Computed values

| formula | symmetry | case | theory | average volume per atom [Å³ per atom] | experimental value |
|---|---|---|---|---|---|
| SnSSe | P3m1 | +1.2% biaxial strain in the (0001) plane | CHGNet 0.3.0+D3(BJ) (machine-learned potential) | 23.6 | - |
| ScP | Fm-3m | - | r2SCAN | 18.9 | volume = 18.74 Å³/atom (diffraction) |
| TaWMo2P4 | Amm2 | - | r2SCAN | 14.8 | - |
| InBSb2 | #160 | at 4.5 GPa | AM05 | 23.6 | - |
| lanthanum diantimonide | #64 | -2.4% biaxial strain in the (001) plane | PET-OMat-S (machine-learned potential) | 30.1 | - |
| Cs2Ni3P2I2 | Fmm2 | at 1 GPa | PBEsol | 26.7 | - |
| 8H-SiC | P63mc | - | PBEsol | 10.4 | volume = 10.34 Å³/atom (8-layer polytype, diffraction) |
| zinc-blende gallium antimonide | - | - | PBE | 30.0 | - |
| KAlSTe | #25 | - | revPBE | 33.6 | - |
| Pt2SiGe3 | #8 | - | PBEsol | 19.5 | - |
| CaAg2GeO4 | #121 | - | LDA | 14.6 | - |
| Na3HF2 | C2/m | -0.8% uniaxial strain along [100] | PBE | 13.2 | - |
| wurtzite indium arsenide | - | +2% biaxial strain in the (0001) plane | r2SCAN+D3(BJ) | 28.9 | unstrained InAs (F-43m): volume = 27.79 Å³/atom (diffraction) |
| Al3P2As | #156 | - | TPSS | 21.5 | - |
| PtPdSe4 | #14 | - | rev-vdW-DF2 | 22.3 | - |
| RbAg4In6 | #187 | at 8 GPa | PET-OMat-S (machine-learned potential) | 22.1 | - |